When zinc-blende GaAs (F4̄3m, cubic) is calculated with GGA-PBE, the formation energy is -0.35 eV/atom. In the lab, it shows a formation enthalpy of -74.1 kJ/mol (zincblende, 298.15 K).

We ran GGA-PBE on CsGeB3O7 (Pna21) and found that its formation energy is -2.23 eV/atom.

We ran optB88-vdW on monoclinic Rb₃Nb₂AsSe₁₁ (Cc, monoclinic) and found that its formation energy is -0.78 eV/atom.

When orthorhombic K₃SbS₄ is calculated with revPBE+D3, the formation energy is -0.98 eV/atom.

When α-SnSe (Pnma, orthorhombic) is calculated with r²SCAN, the formation energy is -0.46 eV/atom. In experiments on SnSe (Pnma), the formation enthalpy is -21.7 kcal/mol, or -0.471 eV/atom (298 K, hot-zone calorimetry).

We ran GGA-PBE on monoclinic K₂CuGa₃Se₆ (C2/c, monoclinic) and found that its formation energy is -0.81 eV/atom.

We ran optB88-vdW on cubic NdB₆ (Pm3̄m, cubic) and found that its formation energy is -0.49 eV/atom. In the lab, it shows a formation enthalpy of -327 kJ/mol (at 298 K).

When Fe2MnGa (Fm-3m) is calculated with GGA-PBEsol, the formation energy is -0.09 eV/atom.

We ran GGA-PBE on ErSi (Cmcm) and found that its formation energy is -0.82 eV/atom.

When cubic Ru₃Sn₇ (Im3̄m, cubic) is calculated with BEEF-vdW, the formation energy is -0.15 eV/atom.

We ran MS2 on A-type Ce₂O₃ and found that its formation energy is -3.43 eV/atom. Experiment gives it a formation enthalpy of -1820 kJ/mol (La2O3 type, 298 K).

We ran LDA on anatase (TiO₂) and found that its formation energy is -3.40 eV/atom. Measurements on it find a formation enthalpy of -939.7 kJ/mol (anatase, 298 K).

When LiMnPO4 (Pnma) is calculated with PBE0, the formation energy is -2.40 eV/atom.

We ran BEEF-vdW on SnGeS3 (P21/c) and found that its formation energy is -0.42 eV/atom.

We ran LDA on BaEr2CuO5 (Pnma) and found that its formation energy is -3.10 eV/atom.

We ran revTPSS on orthorhombic GeS (Pnma) and found that its formation energy is -0.29 eV/atom. Measurements on it find a formation enthalpy of -69 kJ/mol (298 K).

When full-Heusler Co₂MnSn is calculated with optB86b-vdW, the formation energy is -0.10 eV/atom. In experiments on Co2MnSn (Fm-3m), the formation enthalpy is -62.41 kJ/mol (powder, 298 K, high-temperature direct synthesis calorimetry).

We ran SCAN on LaPO4 (P21/c) and found that its formation energy is -3.34 eV/atom. When it is measured, the formation enthalpy is -1994 kJ/mol (powder, 298 K, oxide melt solution calorimetry).

We ran PET-OMat (a learned potential that was trained on PBE), at its own relaxed structure and not DFT's on monoclinic KClO3 (P21/m) and found that its formation energy is -0.73 eV/atom. In the lab, it shows a formation enthalpy of -397.7 kJ/mol (298.15 K, National Bureau of Standards evaluation of thermochemical measurements).

When L21 Pd₂ZrSn is calculated with r2SCAN+D4, the formation energy is -0.77 eV/atom.

When orthorhombic CrAs (Pnma, orthorhombic) is calculated with RPBE, the formation energy is -0.18 eV/atom.

When O3-LiVO₂ is calculated with r2SCAN+U, the formation energy is -2.48 eV/atom.

We ran AM05 on orthorhombic PdSe₂ and found that its formation energy is -0.28 eV/atom.

We ran HSEsol on double perovskite Ca₂AlTaO₆ and found that its formation energy is -3.28 eV/atom.

When paraelectric SbSI is calculated with HSE06, the formation energy is -0.33 eV/atom. Measurements on SbSI (phase not stated) find a formation enthalpy of -25.4 kcal/mol (vapour pressure measurement).

When wurtzite-stannite Cu₂CdSiS₄ is calculated with vdW-DF2, the formation energy is -0.57 eV/atom.

We ran PBE0 on monoclinic Pb₂NbO₂(SeO₃)₂Cl (P2₁, monoclinic) and found that its formation energy is -1.46 eV/atom.

When KYbSiS4 (P21) is calculated with PBE0, the formation energy is -1.46 eV/atom.

We ran r2SCAN+D3 on BaCuSF (P4/nmm) and found that its formation energy is -2.30 eV/atom.

When YAH (YAlO₃) is calculated with BEEF-vdW, the formation energy is -3.28 eV/atom. In experiments on YAlO3 (perovskite, Pnma), the formation enthalpy is -1813.4 kJ/mol (298 K).

We ran GGA-PBE on chalcopyrite AgInSe2 (I-42d) and found that its formation energy is -0.42 eV/atom. Measurements on it find a formation enthalpy of -0.6265 eV/atom.

When C15 CaAl2 (Fd-3m) is calculated with r²SCAN, the formation energy is -0.36 eV/atom. In experiments on it, the formation enthalpy is -100 kJ/mol.